{"formula": "GeBi₂Sb₂Te₇", "sg": "No. 156", "case": "+0.5% biaxial strain in the (0001) plane", "xc": "rev-vdW-DF2", "lattice strain Δd/d0 of the (0001) planes [%]": -0.560}
{"formula": "Ga₂AlP₃", "sg": "No. 156", "xc": "DFT (PBE)", "theoretical Eg^dir [eV]": 1.708}
{"formula": "MoSeTe", "sg": "No. 187", "xc": "PBE+D3(BJ)", "unit-cell parameter a [Å]": 3.384, "c lattice constant [Å]": 13.21, "mass per unit volume [g/cm³]": 7.672, "mean nearest-neighbour distance [Å]": 2.625, "d_min(Se–first shell) [Å]": 2.551, "distance from selenium to the furthest atom in its first coordination sphere [Å]": 2.551}
{"formula": "α′-FeCo", "xc": "LAK", "electronic density of states near the Fermi level (within about 0.2 eV) [states/eV per atom]": 0.266, "spin polarization near the Fermi level [%]": 2.00, "maximum spin magnetic moment on a single atom [Bohr magnetons]": 3.154, "experimental value": "ordered moment = 3 μB (CuZn type, for Fe, ordered state)"}
{"formula": "Ti₃Hf₂C₂N₃", "sg": "No. 160", "xc": "DFT (r2SCAN)", "average volume per atom [Å³ per atom]": 10.7}
{"formula": "Rb₂GeSe₃", "sg": "No. 12", "case": "-1.6% uniaxial strain along [001]", "xc": "DFT (PBEsol)", "unit-cell parameter a [Å]": 13.81, "length of lattice vector b [Å]": 7.080, "c lattice constant [Å]": 9.826, "mass per unit volume [g/cm³]": 3.987, "mean nearest-neighbour distance [Å]": 2.688, "d_min(Se–first shell) [Å]": 2.309, "experimental value": "Rb2GeSe3 (C2/m): a = 13.885, b = 7.133, c = 9.984 Å (X-ray diffraction, on the paper's own axes)"}
{"formula": "SrCa₂F₆", "sg": "No. 139", "case": "+1% biaxial strain in the (001) plane", "xc": "DFT (PBE)", "lowest ω_opt(Γ) (< 0 if imaginary) [cm^-1]": 88.89, "average high-frequency dielectric constant": 2.244, "n_avg (long-wavelength limit, mean over directions)": 1.498, "double refraction (ne − no)": -0.004}
{"formula": "C₅Si₇", "sg": "No. 8", "xc": "DFT (PBEsol)", "average distance from the C site to its 4 nearest neighbors [Å]": 1.847}
{"formula": "inverse Heusler Fe₂NiSi", "case": "at 20 GPa", "xc": "DFT (PBE)", "average volume per atom [Å³ per atom]": 10.4}
{"formula": "GeSi2C3", "sg": "P63mc", "case": "-0.8% biaxial strain in the (11-20) plane", "xc": "GFN1-xTB (tight binding)", "effective mass of electrons [m0]": 0.61}
{"formula": "NbRuSi", "sg": "F-43m", "xc": "r2SCAN+rVV10", "electronic density of states near the Fermi level (within about 0.2 eV) [states/eV per atom]": 1.160, "average band velocity magnitude at EF [10⁵ m/s]": 3.264}
{"formula": "cubic boron monoarsenide", "case": "+2.25% shear strain between [110] and [001]", "xc": "DFT (r2SCAN)", "mh* (harmonic average over directions) [m0]": 0.220, "strain-induced change in total energy [meV per atom]": 3.410, "shear component of the stress tensor [GPa]": 3.536}